Computed values

1. orthorhombic BiSbO4 (space group Cmmm, no. 65), at 12 GPa: PBE lattice constant a 7.048 Å, length of lattice vector b 7.183 Å, unit-cell edge length c 3.257 Å, volumetric mass density 7.950 g/cm³, average nearest-neighbor distance 2.036 Å, shortest O nearest-neighbour distance 1.935 Å
2. trigonal TaNb2Si3C6 (space group P3m1, no. 156): PET-MAD-S 1.6 (machine-learned potential) softest optical mode frequency at q = 0 (negative if unstable) 71.73 cm^-1
3. WSeTe, free-standing 2D crystal: HSE06 (remark: doubtful) E_vac − E_VBM 4.9 eV
4. monoclinic ordered In0.8Al0.2P0.4As0.6 (space group C2, no. 5): PBEsol lattice constant a 13.19 Å, length of lattice vector b 5.918 Å, unit-cell edge length c 9.342 Å, volumetric mass density 4.965 g/cm³, average nearest-neighbor distance 2.490 Å, β angle of the conventional unit cell 134.8 deg
5. cubic Sr2HfGeO6 (space group Fm-3m, no. 225): MACE-MPA-0 (machine-learned potential) V/N 13 Å³/atom
6. monoclinic ordered Ge0.75Sn0.25 (space group Cm, no. 8): PBE average distance from the Sn site to its 4 nearest neighbors 2.653 Å
7. Pb2Sn2SeSTe2 (space group Pm), -0.5% biaxial strain in the (001) plane: PBE (remark: doubtful: the gap is so narrow that the bands may be inverted) mh* (harmonic average over directions) 0.103 m₀
8. Li2O (space group Fm-3m), at 3 GPa: r2SCAN V/N 8 Å³/atom; vs experimental value: Li2O (Fm-3m) at ambient pressure: volume = 8.23 Å³/atom (diffraction)
9. trigonal ordered ReS0.5Se1.5 (space group P3m1, no. 156): PBEsol electronic DOS in a window of about ±0.2 eV centered on the Fermi energy 0.703 states/eV per atom
10. orthorhombic Hf2ZrNbO8 (space group Pmm2, no. 25), -1.2% uniaxial strain along [001]: PBEsol maximum first-shell bond length around zirconium 2.077 Å, mean strain normal to the load axis 0.149 %
11. monoclinic Ga6AlAs6Sb (space group Cm, no. 8), +1.6% biaxial strain in the (001) plane: HSE06@PBE calculated minimum direct band gap 0.837 eV
12. LaFeGe (space group P-62m): PBEsol volumetric mass density 7.160 g/cm³, average nearest-neighbor distance 2.719 Å, lattice constant a 7.000 Å, unit-cell edge length c 4.384 Å, average distance from the La site to its 15 nearest neighbors 3.331 Å
13. triclinic Al2Ga4P3As3 (space group P1, no. 1), -1% uniaxial strain along [010]: r2SCAN strain-induced change in total energy 0.863 meV atom⁻¹, uniaxial stress (+ tensile, − compressive) -1.301 GPa
14. cubic VNiSi (space group F-43m, no. 216), +1.5% biaxial strain in the (111) plane: MACE-MPA-0 (machine-learned potential) V/N 14 Å³/atom
15. hexagonal ordered Mo0.5W0.5S2 (space group P-6m2, no. 187), -0.8% biaxial strain in the (0001) plane: GLLB-SC mh* (harmonic average over directions) 0.791 m₀
16. MgCo2O4 (space group Pmmn), -3.6% biaxial strain in the (100) plane: PBE V/N 9 Å³/atom
17. trigonal LaYO3 (space group P3m1, no. 156): GW (G0W0@PBE) calculated minimum direct band gap 6.098 eV
18. rock-salt LaS (space group Fm-3m, no. 225): r2SCAN electronic DOS in a window of about ±0.2 eV centered on the Fermi energy 0.553 states/eV per atom, average electron speed at the Fermi level 7.242 10⁵ m/s, G_VRH 42.07 GPa, Young's modulus (Voigt–Reuss–Hill average) 108.3 GPa, C11 203.5 GPa, C12 25.89 GPa
19. orthorhombic NbWO5 (space group Amm2, no. 38): SevenNet-l3i5 (machine-learned potential) V/N 14 Å³/atom
20. cubic PbSe (space group Fm-3m, no. 225), at 4 GPa: r2SCAN isotropic Poisson ratio (VRH) 0.290, polycrystalline P-wave velocity 3.626 km s⁻¹, transverse wave speed cT in a polycrystalline solid 1.973 km s⁻¹, Debye temperature from elastic constants 216.9 K; vs experimental value: PbSe (Fm-3m) at ambient pressure: Poisson's ratio = 0.27 (polycrystal, PECS sintered), longitudinal speed of sound = 3200 m/s (300 K, ultrasonic pulse-echo); PbSe (NaCl type, Fm-3m) at ambient pressure: transverse speed of sound = 1760 m/s; PbSe (cubic, Fm-3m) at ambient pressure: Debye temperature = 138 K (single crystal)
21. InAlPSb (space group Pmm2), +2.4% uniaxial strain along [001]: r2SCAN strain-induced change in total energy 3.038 meV atom⁻¹, uniaxial stress (+ tensile, − compressive) 1.528 GPa
22. MoSeTe (space group R3m), +3% shear strain between [1-100] and [0001]: PW91 (remark: doubtful) conduction-band effective mass 0.53 m₀
23. orthorhombic AlB2N3 (space group Fmm2, no. 42): LDA V/N 10 Å³/atom
24. rhombohedral MgI2 (space group R-3m, no. 166), -2.4% biaxial strain in the (0001) plane: LDA calculated band gap 3.0 eV